TiSiC2 (P-4m2), under uniaxial strain of -2% in the [001] direction by MACE-MPA-0 (machine-learned potential) → volume per atom 11.8 Å3/atom
LiTlZrF6 (P312), (0001) biaxial strain, ε = -1.5% by BEEF-vdW → volume per atom 18.2 Å3/atom
Y3InO (Pm-3m) by mBEEF → volume per atom 21.8 Å3/atom
Mg3Sc2Os (P4/mmm) by DFT-HSE06 → volume per atom 21.3 Å3/atom
Cu4Si (I4/m) by HISS → volume per atom 11.9 Å3/atom
ordered In0.75Al0.25As (Pm) by revPBE0 → volume per atom 27.3 Å3/atom
La3ZnIn2 (P4/mmm), (001) biaxial strain, ε = +2.25% by DFT-HSE06 → volume per atom 30.2 Å3/atom
Al4AsBi3 (P-43m) by DFT-r2SCAN → volume per atom 29.6 Å3/atom
AlBN2 (P-4m2), at 2 gigapascals by DFT-r2SCAN → volume per atom 8.0 Å3/atom
Sr2CN2F2 (P-3m1), under uniaxial strain of -0.5% in the [1-100] direction by HISS → volume per atom 16.7 Å3/atom
Al5Sb3Se3 (Pmm2) by r2SCAN-L → volume per atom 28.2 Å3/atom
LaRh2PdB (P4/mmm) by MACE-MPA-0 (machine-learned potential) → volume per atom 16.0 Å3/atom
ScMnAsO (P4/nmm), (001) biaxial strain, ε = +1% by DFT-r2SCAN → volume per atom 15.6 Å3/atom
Mg3GeO (Pm-3m) by DFT-PBEsol → volume per atom 14.9 Å3/atom
In3AuBi4 (I-42m) by DFT-HSE06 → volume per atom 36.9 Å3/atom
Mg2C3 (C2/m), +1.2% uniaxial strain along [001] by r2SCAN+D4 → volume per atom 10.8 Å3/atom
Sr2CaMoO6 (C2/m) by DFT-PBEsol → volume per atom 13.6 Å3/atom; vs experiment: Sr2CaMoO6 (P21/c): volume = 13.79 Å³/atom (diffraction)
HfZrSn2S8 (I-4m2) by DFT (LDA) → volume per atom 22.8 Å3/atom
NbCr7 (I4/mmm) by DFT-HSE06 → volume per atom 12.0 Å3/atom
rock-salt TlCl by PET-OMAD-S (machine-learned potential) → volume per atom 31.7 Å3/atom; vs experiment: TlCl (Pm-3m): volume = 29.68 Å³/atom (diffraction)
RhAl3 (Pm-3m) by PET-OMat-S (machine-learned potential) → volume per atom 14.5 Å3/atom
CsRbSr2P2 (P4mm) by PBEsol+D3 → volume per atom 35.9 Å3/atom
Fe4BiAs (Imma) by PET-OMat-S (machine-learned potential) → volume per atom 16.0 Å3/atom
Sn3S2Se4 (P3m1), under uniaxial strain of +1% in the [0001] direction by SevenNet-l3i5+D3(BJ) (machine-learned potential) → volume per atom 25.2 Å3/atom